crystal	space group	functional	E_f [eV per atom]	lab value
Mn₂TiO₅	Cmc2₁	r2SCAN+U	-2.44	-
NaLiTe	P63/mmc	r2SCAN+rVV10	-1.12	-
Zr3NbCo2	Fmm2	DFT (PBE)	-0.23	-
thorutite (ThTi₂O₆)	-	DFT (PBE)	-3.33	formation enthalpy -3095 kJ/mol (brannerite, drop solution calorimetry)
Rb₄Sn₉	I4mm	r2SCAN meta-GGA	-0.26	-
Li₂GeO₃	Cmc2₁	DFT (PBEsol)	-2.02	-
Cs₂VCl₆	I4/mmm	r2SCAN+rVV10	-1.98	-
BaCo₂OS₂	Pmmn	r2SCAN meta-GGA	-1.39	-
Y₃SbSe₆	Pm	r2SCAN+rVV10	-1.66	-
MgC₂	C2/c	r2SCAN meta-GGA	0.34	MgC2 (P42/mnm): formation enthalpy 87.85 kJ/mol, or 0.3035 eV/atom (quoted from the NIST-JANAF tables)
Tl₂CoPtF₆	P4/mmm	r2SCAN+U	-1.77	-
LaPt₃Be₂	P6/mmm	r2SCAN meta-GGA	-1.02	-
Ca₂Mn₂AsCl₅	P4̄m2	r2SCAN+U+rVV10	-1.77	-
Na₄AuSb₂	R3̄m	r2SCAN+rVV10	-0.42	-
ThTi₂N₄	Pnma	r2SCAN meta-GGA	-1.71	-
RbVMoCl6	P3m1	r2SCAN+U	-1.63	-
Ba₄Fe₄O₁₁	Amm2	r2SCAN meta-GGA	-2.29	-
MgInGaTe₄	R3m	r2SCAN+rVV10	-0.56	-
GeAsTe	R3m	r2SCAN+D4	0.00	-
Li₂MgNi₂O₅	Cm	r2SCAN meta-GGA	-1.81	-
GeAs	Cm	r2SCAN+D4	0.04	-
Ag₂PdCl₆	P3̄1m	r2SCAN meta-GGA	-0.60	-
Fe₂TaIn	Fm3̄m	r2SCAN meta-GGA	0.04	-
antifluorite Na2Se	Fm-3m	r2SCAN meta-GGA	-1.27	formation enthalpy -1.18 eV/atom (298 K, thermochemical tables)